Calculated properties

formula & symmetry & case & theory & remark & result & measured \\
\hline
CClF3 (chlorotrifluoromethane) & Cmc21 & under an applied pressure of 2 GPa & LDA & - & calculated smallest direct gap 6.743 eV & - \\
Sc2In2P3F3 & C2 & - & evGW0@r²SCAN & - & calculated band gap 1.48 eV & - \\
La2BiAs & P4/mmm & under an applied pressure of 0.5 GPa & PBEsol & - & calculated band gap 0.00 eV & - \\
CoPt7 & Fm-3m & ε_biax = +2% in the (001) plane, all other strains zero & LDA & doubtful & magnetic moment 0.46 μB/atom & - \\
LuIrAl & P-62m & - & vdW-DF-C09 & - & density of states within about 0.2 eV of the Fermi level 0.600 states/eV per atom & - \\
Ca2Pd2GaSn3 & Cm & - & PET-OMat-S (machine-learned potential) & - & lowest optical phonon at the zone centre (negative if imaginary) 58.24 cm⁻¹ & - \\
CdZnSSe & P63mc & -1% biaxial strain in the (10-10) plane & Stillinger-Weber (force field) & - & volume 23.5 Å³/atom & - \\
ordered Zn0.5Cd0.5GePAs & C2 & - & HSE06 & - & calculated band gap 1.33 eV & - \\
ordered Rb1.5K0.5CdPb & Pm & - & PET-OMAD-S (machine-learned potential) & - & lowest optical phonon at the zone centre (negative if imaginary) 33.47 cm⁻¹ & - \\
C8H26Al2N4 & P-1 & under an applied pressure of 3 GPa & vdW-DF & - & hole mass (harmonic mean over directions) 3.123 m_e & - \\
SrAg2F8 & I422 & - & GW (G0W0 from PBEsol) & - & calculated smallest direct gap 5.217 eV; median energy of the optical transitions 8.439 eV & - \\
hexagonal Fe3Ge & - & collinear uudd ordering & mBEEF & - & density of states within about 0.4 eV of the Fermi level 0.692 states/eV per atom; largest spin moment on one atom 2.503 μB & Fe3Ge (hexagonal kagome, Mn3Sn type, P63/mmc): ordered moment = 2 μB (for Fe) \\